[MVS] SnSeS (space group P3m1, No. 156), superlattice period 4 + 4: computed energy band gap = 1.5 eV [experiment: SnSeS (alloy, P-3m1): band gap 1.59 eV (nanostructure, diffuse reflectance)]
[PBEsol] Sr3NBi (space group P63/mmc): formation enthalpy = -0.9 eV per atom
[SevenNet-0 (machine-learned potential)] CuInSeS (space group I212121, No. 24), superlattice period 1 + 1: formation enthalpy = -0.5 eV per atom
[PBEsol] Sc3Ru2Fe (space group Cmmm, No. 65): volume = 16 Å³/atom
[MVS] Ni2BiSb (space group Amm2, No. 38): average DOS within approximately ±0.4 eV of the Fermi level = 0.545 states/eV per atom
[PBEsol] TlRbLi2Se2 (space group P4mm, No. 99): formation enthalpy = -1.0 eV per atom
[SCAN] HfTiAg2 (space group P4mm, No. 99), superlattice period 1 + 1 (remark: doubtful: it includes the strain energy of another functional's geometry): formation enthalpy = -0.1 eV per atom
[WC] CdTi2C (space group R-3m, No. 166) (remark: doubtful: it includes the strain energy of another functional's geometry): formation enthalpy = -0.6 eV per atom